First-principles data

HSE06 hybrid DFT predicts that Ti5CuAl4 [P4/mmm, tetragonal] has a calculated energy band gap of 0.00 eV. r2SCAN0 gives ZrTe2S6 [C2/m, monoclinic] (biaxially strained by -3% in the (001) plane, cell otherwise fixed) a calculated energy band gap of 1.98 eV. As measured, unstrained Bi2Te3 (R-3m) has a band gap of 0.21 eV. RS-DDH gives rhombohedral Bi2Te3 [R-3m] (-3% uniaxial strain along [11-20]) a calculated energy band gap of 0.68 eV. HSE06 hybrid DFT gives InGaBAs3 [Imm2, orthorhombic] a calculated energy band gap of 0.77 eV. r2SCAN meta-GGA predicts that SrMg2InSn [I4mm, tetragonal] (sheared by +5.4% between the [110] and [001] axes) has a calculated energy band gap of 0.00 eV. HSE06 hybrid DFT predicts that Ta2WZrSe8 [P3m1, trigonal] has a calculated energy band gap of 0.00 eV. v2-sregTM predicts that MgMoCu2 [P4/mmm] has a calculated energy band gap of 0.00 eV. In experiments on SrCl2 (Fm-3m), the band gap is 7.5 eV. r2SCAN50 predicts that cubic strontium chloride has a calculated energy band gap of 9.39 eV.